Simulation summary

formula & symmetry & case & lab value & theory & remark & result \\
\hline
Cu2InAl3 & Fmm2 & (110) surface, 6.5 Å film & - & DFT (PBE) & - & workfunction 4.19 eV \\
Ga$_3$AlAs$_3$Sb & Cm, No. 8 & (010)-oriented surface, 6.1 Å thick layer & - & DFT (PBEsol) & - & conduction band minimum below the vacuum level 4.91 eV \\
TiS$_3$ & P2$_1$/m, No. 11 & 2D sheet, layer count 2 & - & hybrid DFT (HSE06) & - & conduction band minimum below the vacuum level 4.72 eV \\
Mg$_3$CTe & Pm$\bar{3}$m, No. 221 & - & - & DFT (PBEsol) & - & length of lattice vector a 4.460 angstrom \\
Mg$_3$ZnSO$_3$ & Amm2, No. 38 & - & - & SevenNet-0 (machine-learned potential) & - & volume per atom 11.5 Å^3/atom \\
HfTaSi & Fmmm, No. 69 & (110)-oriented surface, 6.7 Å thick layer & - & DFT (PBE) & - & surface energy σ 2.44 J/m^2 \\
fluorite-type BaF$_2$ & - & (111)-oriented surface, 10.9 Å thick layer & - & hybrid DFT (HSE06) & - & ionisation energy 8.78 eV \\
Na$_3$In$_2$CoO$_6$ & C2/m, No. 12 & (010)-oriented surface, 14.1 Å thick layer & - & DFT (LDA) & - & ionisation energy 4.04 eV \\
chalcopyrite MgSiN2 & I-42d & (110) surface, 4.9 Å film & MgSiN2 (Pna21): smallest direct gap = 6.35 eV (film, optical transmittance) & DFT (r2SCAN) & - & calculated min. direct gap 2.640 eV \\
ZrMoS$_4$ & P$\bar{6}$m2, No. 187 & - & - & RPBE & - & electronic density of states near the Fermi level (within about 0.4 eV) 0.172 states/eV per atom \\
HfO$_2$ & - & (100)-oriented slab, thickness t ≈ 12 Å & - & DFT (PBEsol) & - & conduction band minimum below the vacuum level 3.73 eV \\
PbSi$_5$C$_6$ & Cm, No. 8 & - & - & hybrid DFT (HSE06) & - & calculated VBM–CBM gap 1.65 eV \\
InGa3Al2P6 & C2 & - & - & DFT (LDA) & doubtful: it includes the strain energy of another functional's geometry & ΔE$_f$ -0.43 eV atom⁻¹ \\
rutile SnO2 & P42/mnm & (100) surface, 11.9 Å film & SnO2 (P42/mnm): ionisation energy = 8.6 eV & DFT (PBEsol) & - & ionisation energy 8.05 eV \\
rock-salt YSb & Fm-3m & - & - & DFT (PBE) & - & electronic density of states near the Fermi level (within about 0.4 eV) 0.156 states/eV per atom \\
Bi$_3$SbTe$_6$ & Cm, No. 8 & - & - & r²SCAN+D3(BJ) & - & hole effective mass m$_h$* harmonically averaged over directions 0.154 m0 \\